Computed values

Fe₂NaO₄Sc [P4/mmm] by DFT-PBE => volume 11.3 Å³ per atom
B₃FeTa [Cmcm] by DFT-PBE => volume 8.8 Å³ per atom
AlGa₂P₃ [P3m1] by GFN1-xTB (tight binding) => volume 22.1 Å³ per atom
NiPtRu₂ [P3m1] by PET-OMat-S (machine-learned potential) => volume 13.6 Å³ per atom
rhombohedral BiFeO3 [R3c] by PET-OMat-S (machine-learned potential) => volume 12.9 Å³ per atom; vs measured: volume = 12.36 Å³/atom (296 K, diffraction)
Al₄CuIrRu₂ [Pmmm], +2.25% biaxial strain in the (100) plane by SevenNet-l3i5 (machine-learned potential) => volume 13.7 Å³ per atom
Mo4S2Se3Te3 [P3m1] by r2SCAN+rVV10 => volume 21.7 Å³ per atom
S₂Se₂TaW [P6̄m2], -0.8% uniaxial strain along [11-20] by PBE+D3(BJ) => volume 19.2 Å³ per atom